DFT results

Task: estimate the WC result for AlCuNi (Imm2, no. 44).
Answer: electronic DOS in a window of about ±0.2 eV centered on the Fermi energy 0.477 states/eV per atom and ⟨v_F⟩ 6.156 10⁵ m/s

Task: estimate the WC result for a two-dimensional structure of ordered In0.5Ga0.5S (keeping the InGaSe2 lattice) (remark: doubtful).
Answer: hole effective mass (harmonic mean over directions) 2.578 m₀

Q: What does optB88-vdW give for AlSb (F-43m, no. 216)?
A: The G_VRH is 30.26 GPa, the polycrystalline Young's modulus (Hill) is 75.15 GPa, the C11 is 77.09 GPa, the C12 is 34.13 GPa and the C44 is 38.08 GPa.
In experiments on it, the shear modulus is 33 GPa (polycrystal, 298 K), the Young's modulus is 83 GPa (polycrystal, 298 K), the C11 is 89.4 GPa (cubic ZnS structure), the C12 is 43.4 GPa (cubic) and the C44 is 40.8 GPa.

Q: What does DFT (LDA) give for CoB (Pnma, no. 62)?
A: The longest B bond length in the first coordination shell is 2.109 Å.

Task: estimate the DFT-PBE result for AlGa5N6 (P3m1, no. 156) (biaxially strained by -1.2% in the (10-10) plane).
Answer: lattice constant c 15.44 Å, D_calc 5.589 g/cc, average nearest-neighbour interatomic distance 1.938 Å, minimum distance from N to its nearest neighbors 1.892 Å, longest N bond length in the first coordination shell 1.966 Å and out-of-plane strain normal to (10-10) 0.740 %

Q: What does DFT-PBE give for Al2CoNb (P4/mmm, no. 123) (in the ferromagnetic phase)?
A: The calculated E_g is 0.00 eV.

Task: estimate the PET-MAD-S 1.6 (machine-learned potential) result for MoWP2As2 (Cm, no. 8).
Answer: G_VRH 105.5 GPa, polycrystalline Young's modulus (Hill) 257.0 GPa, polycrystalline Poisson's ratio ν (Hill average) 0.218, longitudinal sound speed in the polycrystalline material 5.875 km/s, transverse sound velocity v_t of the polycrystalline aggregate 3.528 km/s and Debye temperature Θ_D from the average sound velocity 460.6 K

Task: estimate the DFT-PBEsol result for Ru2Rh (Cmcm) (-2% biaxial strain in the (100) plane).
Answer: electronic DOS in a window of about ±0.2 eV centered on the Fermi energy 0.792 states/eV per atom, strain-induced change in total energy 24.40 meV atom⁻¹ and mean in-plane stress (negative in compression) -14.75 GPa

Task: estimate the MACE-MPA-0 (machine-learned potential) result for InAuO (Cmme).
Answer: mean atomic volume 21.6 Å^3/atom

Task: estimate the PET-OMat-S (machine-learned potential) result for Au2AgSb (P-6m2).
Answer: G_VRH 10.79 GPa, polycrystalline Young's modulus (Hill) 31.06 GPa, C11 88.75 GPa, C12 84.27 GPa, C13 70.30 GPa and C33 141.4 GPa

Task: estimate the DFT-PBE result for B20 CoSi (P213, no. 198) (biaxially strained by +1% in the (001) plane).
Answer: strain-induced change in total energy 2.513 meV atom⁻¹ and mean in-plane stress (negative in compression) 3.783 GPa

Q: What does DFT-PBE give for NiW2 (Fm-3m)?
A: The electronic DOS in a window of about ±0.2 eV centered on the Fermi energy is 1.269 states/eV per atom and the ⟨v_F⟩ is 3.791 10⁵ m/s.